Computed values

As measured, TlBr (Pm-3m) has a volume of 31.52 Å³/atom (diffraction). Calculations on rocksalt thallium bromide (Fm-3m, #225) with rSCAN yield an atomic volume of 37.0 A^3/atom.
Calculations on orthorhombic CdPb3STe3 (Pmm2, #25) with r²SCAN+rVV10 yield a theoretical band gap Eg of 0.57 eV.
With LDA, we obtain for rhombohedral Li2TaNbO6 (R3, #146) (at 3 GPa) (remark: doubtful: the result may have an error that comes from the set-up or the analysis) a me* of 1.19 mₑ.
With GFN1-xTB (tight binding), we obtain for monoclinic Ga7N2P3As2 (Cm, #8) (remark: without LO-TO splitting) a maximum zone-center phonon frequency (no LO-TO splitting) of 402 cm⁻¹.
With PBEsol, we obtain for tetragonal SmMn2Si2 (I4/mmm, #139) (-2% biaxial strain in the (001) plane) a frequency of the lowest Γ-point optical mode (negative values denote imaginary frequencies) of 158.8 cm⁻¹.
Calculations on monoclinic HfZrPdP (P2_1/m, #11) with MACE-MPA-0 (machine-learned potential) yield an E_f of -0.96 eV per atom.
Calculations on RuFe2Pd (P4/mmm) (at 4 GPa) with PBE (remark: doubtful) yield an electronic density of states near the Fermi level (within about 0.4 eV) of 1.254 states/eV per atom and a largest on-site spin moment of 2.781 μB.
With PBE, we obtain for orthorhombic Pb3ZrTi2O9 (Cmm2, #35) a frequency of the lowest Γ-point optical mode (negative values denote imaginary frequencies) of 52.46 cm⁻¹.